Simulation summary

| formula | symmetry | system | theory | result | experimental value |
|---|---|---|---|---|---|
| Ga2Al2SbAs3 | Fmm2 | at 2 GPa | HSE06@PBE | computed energy gap 1.34 eV | - |
| CdCl2 | R-3m | - | r2SCAN+rVV10 | cell volume per atom 24.6 Å³ per atom | volume 24.94 Å³/atom (diffraction) |
| rocksalt CsF | Fm-3m | - | MACE-MPA-0 (machine-learned potential) | cell volume per atom 28.3 Å³ per atom | volume 27.11 Å³/atom (diffraction) |
| WMoTe4 | Pm | - | PBE+D3(BJ) | formation energy per atom -0.18 eV per atom | - |
| KYSn2O6 | Amm2 | at 5 GPa | DFT (LDA) | hole effective mass (harmonic mean over directions) 1.588 mₑ | - |
| MoAl12 | Im-3 | +0.75% shear strain between [110] and [001] | DFT-PBE | computed energy gap 0.00 eV | - |
| ferroelectric LiNbO3 | R3c | - | HSE06@PBE | computed energy gap 5.45 eV | optical gap 3.8 eV (optical absorption) |
| Ga7AlP3As5 | Cm | - | PET-OMAD-S+D3(BJ) (machine-learned potential) | polycrystalline shear modulus in the Voigt-Reuss-Hill approximation 39.81 GPa; polycrystalline Young's modulus (Hill) 101.5 GPa | - |